Compound	Symmetry	System	observed	Method	Remark	Result
luzonite Al0.25Ga0.75As	P-43m, #215	-	-	GFN1-xTB (tight binding)	-	volume 23.4 Å3/atom
Ir4ZnAlB4	C2/m	-	-	PET-OMat-S (machine-learned potential)	doubtful: it relaxed to a cell whose proportions differ from the given one's by over 8%	G_Hill 80.90 GPa; Young's modulus (Voigt–Reuss–Hill average) 215.5 GPa
α-tin(II) oxide	-	free-standing 2D crystal, 4-layer stack	SnO (P4/nmm): optical gap = 4.2 eV (nanostructure, 1 layer, electron energy-loss onset)	DFT-LDA	-	calculated energy gap 0.33 eV
cadmium metavanadate (CdV2O6)	C2/m, #12	-	volume = 12.01 Å³/atom (diffraction)	GGA-PBEsol	-	volume 13.9 Å3/atom
AlGaO3	R3c, #161	-	-	GGA-PBE	-	maximum zone-centre vibrational frequency of the computational cell 683.8 cm⁻¹
Pt2Mo-type Ni2V	Immm, #71	(001) slab, 7.5 Å thick	-	GGA-PBEsol	-	average DOS within approximately ±0.2 eV of the Fermi level 1.415 states/eV per atom
Cd2HgS2Se	P3m1, #156	(11-20) slab, 8.5 Å thick	-	GGA-PBE	-	average distance from each atom to its closest neighbor 2.542 Å; film thickness (nucleus to nucleus) 7.217 Å; shortest nearest-neighbor distance 2.494 Å
In6TeSe3S2	-	I dopant on a S site (IS) in a sheet, 1 out of 6	-	r2SCAN+D3(BJ)	doubtful: it includes the strain energy of another functional's geometry	ΔE_sub 1.45 eV
h-Al2Ti	-	(010) slab, 6.0 Å thick	-	DFT-LDA	-	average DOS within approximately ±0.2 eV of the Fermi level 0.424 states/eV per atom
Ga6P5As	C2, #5	(100) slab, 5.9 Å thick	-	HSE06@PBE	-	ionization potential (IP) 5.69 eV
MoTiN2	P-6m2, #187	(11-20) slab, 7.1 Å thick	-	GGA-PBE	-	average DOS within approximately ±0.2 eV of the Fermi level 0.649 states/eV per atom
M'-yttrium orthotantalate	P2/c, #13	(010) slab, 10.8 Å thick	bulk YTaO4 (C2/c): band gap = 5.0 eV (transmittance)	GGA-PBE	-	calculated minimum vertical band gap 4.266 eV
MnW3	R-3m, #166	(0001) slab, 5.3 Å thick	-	MACE-MPA-0 (machine-learned potential)	-	surface formation energy 3.36 J/m2
ordered Hf0.5Zr0.5C	R-3m, #166	F dopant on a C site (FC), 1 out of 14	-	DFT-LDA	-	average DOS within approximately ±0.4 eV of the Fermi level 0.198 states/eV per atom
SnHfSe2Te2	Pm, #6	free-standing 2D crystal, 1 ML	-	PBE+D3(BJ)	-	formation enthalpy -0.52 eV/atom
AgNaN2O4	Cm, #8	C dopant on a N site (CN) (site 2 of 2), 25% C substitution	-	HSE06@PBE	-	calculated energy separation between the highest filled and lowest empty states 2.007 eV; net μ_spin per cell 1 μB; largest local spin magnetic moment μ_spin 0.174 μB
HgCd2S2Te	P3m1, #156	(11-20) slab, 6.4 Å thick	-	HSE03	-	ionization potential (IP) 5.84 eV
InGaN2	Cm	(010) surface, 8.4 Å film	-	GGA-PBEsol	-	electron affinity (EA) 4.75 eV
WMoN2	P3m1	S substituting for N (site 3 of 4), under -1.6% of biaxial strain in the (0001) plane, 25% S	-	GGA-PBE	-	lattice constant a 2.812 Å; unit-cell parameter c 12.56 Å; average bond length at the dopant site (6 nearest neighbors) 2.524 Å; per-atom volume change ΔV/V0 8.012 %
spinel CdAl2O4	Fd-3m	-	-	GGA-PBE	-	lattice constant a 8.475 Å
AuAl	P21/m	(010) surface, 8.7 Å film	-	DFT-LDA	doubtful: it includes the strain energy of another functional's geometry	surface formation energy 1.28 J/m2
ordered W0.5Mo0.5Se2	C2/m, #12	-	W0.5Mo0.5Se2 (alloy, P63/mmc): smallest direct gap = 1.6 eV (80 K, reflectance)	vdW-DF-C09	-	calculated minimum vertical band gap 1.426 eV
indium monoantimonide (InSb)	Imm2, #44	(100) slab, 14.0 Å thick	-	GGA-PBEsol	-	average distance from each atom to its closest neighbor 2.994 Å; film thickness (nucleus to nucleus) 11.23 Å; shortest nearest-neighbor distance 2.944 Å
TiVGe4	F222	(110) surface, 4.2 Å film	-	GGA-PBEsol	-	electron work function 4.54 eV